According to PET-OMat-S (machine-learned potential), calcite-type AlBO3 [R-3c] has a volume of 8.1 Å³/atom. Experimentally, it has a volume of 7.91 Å³/atom (diffraction).
According to CHGNet 0.3.0 (machine-learned potential), Ti2AlC MAX phase [P63/mmc, #194] has a volume of 13.9 Å³/atom.
According to LDA, NaCl-type SrTe has a volume of 34.7 Å³/atom.
At the r2SCAN level, TaVC2 [P-6m2] shows a volume of 11.9 Å³/atom.
According to PBEsol, gamma-CuI [F-43m] has a volume of 26.0 Å³/atom. Experiment gives it a volume of 29.08 Å³/atom (diffraction).
At the PET-MAD-S 1.6 (machine-learned potential) level, cubic Li3As [Fm-3m, #225] shows a volume of 14.3 Å³/atom. In the lab, Li3As (P63/mmc) shows a volume of 16.27 Å³/atom (diffraction).
According to PBEsol, 2H-LiNbS2 [P63/mmc] (-1% uniaxial strain along [0001]) has a volume of 15.3 Å³/atom. In the lab, unstrained LiNbS2 (P63/mmc) shows a volume of 15.49 Å³/atom (diffraction).
According to PBE, rock-salt ScAs [Fm-3m] has a volume of 20.7 Å³/atom. When ScAs (Fm-3m) is measured, the volume is 20.39 Å³/atom (diffraction).
According to MS2, zinc-blende CdS [F-43m] has a volume of 25.3 Å³/atom. Experimentally, it has a volume of 24.81 Å³/atom (diffraction).
At the SCAN level, AlB3N4 [P-43m] shows a volume of 7.0 Å³/atom.
At the PET-OMat-S (machine-learned potential) level, PbFCl-type CaFCl (ε_biax = -3% in the (001) plane) shows a volume of 18.2 Å³/atom. As measured, unstrained CaFCl (P4/nmm) has a volume of 17.23 Å³/atom (diffraction).
According to r²SCAN+rVV10, 2H graphite (C) (ε_biax = +1% in the (0001) plane) has a volume of 8.9 Å³/atom. When unstrained C (P63/mmc) is measured, the volume is 8.82 Å³/atom (diffraction).